- K2O (space group P4/n), no spin: r2SCAN volume 21 Å³/atom; vs expt.: K2O (Fm-3m): volume 22.22 Å³/atom (diffraction)
- NaLi(O2)2 (space group C2): r2SCAN volume 11 Å³/atom
- CdSbS2Br (space group C2/m): r²SCAN+rVV10 volume 25 Å³/atom; vs expt.: volume 24.56 Å³/atom (293 K, diffraction)
- FeNaCs2As2 (space group Ibam, no. 72): r2SCAN volume 31 Å³/atom
- ilmenite-type TiZnO3: r²SCAN+rVV10 volume 10 Å³/atom
- ReCr2O6 (space group P42/mnm, no. 136): r2SCAN volume 10 Å³/atom; vs expt.: volume 10.22 Å³/atom (diffraction)
- SnCs2O3 (space group Cmcm, no. 63): r²SCAN+rVV10 volume 21 Å³/atom
- CsCrCl2F (space group Cc): r²SCAN+U+rVV10 volume 24 Å³/atom
- Mo2Zr2I5Cl9 (space group P1, no. 1): r²SCAN+U volume 36 Å³/atom
- CoMnSi (space group P-3m1, no. 164): r²SCAN+rVV10 volume 11 Å³/atom; vs expt.: CoMnSi (Pnma): volume 12.27 Å³/atom (diffraction)
- La4B7C9 (space group Pmm2, no. 25): PBE volume 12 Å³/atom
- Hf5Sc2O13 (space group P1, no. 1): r2SCAN volume 11 Å³/atom
- Tc2Fe2Ni2O9 (space group P-3c1, no. 165): r²SCAN+U volume 10 Å³/atom
- Ga5CoLu (space group P4/mmm, no. 123): r2SCAN volume 16 Å³/atom
- W2K3Cl9 (space group R3m, no. 160): r2SCAN volume 26 Å³/atom; vs expt.: W2K3Cl9 (P63/m): volume 25.86 Å³/atom (diffraction)
- Ca2ZnN2 (space group I4/mmm): r²SCANh volume 16 Å³/atom; vs expt.: volume 16.26 Å³/atom (diffraction)